Crystal	Symmetry	Case	Method	Remark	Result	measured
RhKCs2Cl6	Fm-3m	-	PET-MAD-S 1.6 (machine-learned potential)	-	Voigt–Reuss–Hill shear modulus 12.39 GPa; E_Hill 31.08 GPa; c11 50.94 GPa; c12 6.12 GPa; c44 8.15 GPa; ν (Hill average) 0.254	-
CsPSSe2	Immm	[100] axis strained uniaxially by +0.8%	HSE06	-	average volume per atom 36 A^3/atom	-
VAg2CdS4	I-4	-	PBEsol	-	magnetic moment 0.1 μ_B/atom	-
AgPdSrBa	F-43m	-	WC	-	average volume per atom 27 A^3/atom	-
Zn3Cd2S3Se2	Imm2	biaxial ε_∥ = +3%, (010) plane	PBEsol	-	lowest optical-branch frequency at the BZ center (negative for an imaginary mode) 44.27 cm-1	-
ZrSr6O8	Fm-3m	-	r2SCAN	without LO-TO splitting	highest-frequency Γ mode without LO–TO splitting 570 cm-1	-
TaRbAs2	I-42d	-	PBEsol	-	m_h* (harmonic average over directions) 0.299 m0	-
rocksalt calcia	-	+1.6% (111) biaxial strain, out-of-plane dimension fixed	LDA	without LO-TO splitting	highest-frequency Γ mode without LO–TO splitting 269 cm-1	unstrained CaO (Fm-3m): highest zone-centre phonon 311 cm⁻¹